Experimentally, SrNbO3 (Pm-3m) has a = 4.023 Å (cubic perovskite). We ran DFT (PBEsol) on cubic perovskite SrNbO3 and found that its density is 5.872 g/cm³, its mean distance to the nearest neighbour is 2.173 Å, its lattice constant a is 4.013 Å and its mean distance from the Nb site to its 6 nearest neighbours is 2.006 Å.
When monoclinic cesium zinc tin sulfide Cs6ZnSnS6 (Cm) ((100)-plane biaxial strain: -2.4%) is calculated with DFT (PBEsol) (remark: doubtful), the hole mass (harmonic mean over directions) is 4.913 m_e.
When orthorhombic WSi2O6 (C222) is calculated with DFT (PBEsol), the density is 4.063 g/cm³, the mean distance to the nearest neighbour is 1.656 Å, the lattice constant a is 4.526 Å, the lattice constant b is 9.622 Å, the lattice constant c is 6.306 Å and the mean distance from the W site to its 4 nearest neighbours is 1.867 Å.
When trigonal ordered In0.75Al0.25P (P3m1) is calculated with DFT (PBEsol), the volume is 24 Å³ per atom.
We ran GFN1-xTB (tight binding) on trigonal Ga6N5P (P3m1) (+3% (0001) biaxial strain, out-of-plane dimension fixed) and found that its energy relative to the unstrained cell is 15.32 meV/atom and its mean in-plane stress, positive in tension is 5.225 GPa.
As measured, unstrained Sr2FeO3Cl (P4/nmm) has a volume of 15.72 Å³/atom (diffraction). We ran DFT (PBEsol) on tetragonal Sr2FeO3Cl (P4/nmm) (+3% uniaxial deformation along [110]) and found that its volume is 16 Å³ per atom.
When WC-type VN is calculated with TPSS (remark: doubtful), the density of states within about 0.2 eV of the Fermi level is 0.133 states/eV per atom.
When InAl2As3 (P3m1) (on the lattice of InAl2Sb3) is calculated with DFT (PBE) (remark: doubtful), the shear modulus (Hill average) is 21.60 GPa, the Young's modulus (Hill average) is 44.40 GPa, the elastic constant C11 is 43.47 GPa, the elastic constant C12 is 4.69 GPa, the elastic constant C13 is -1.91 GPa and the elastic constant C33 is 52.32 GPa.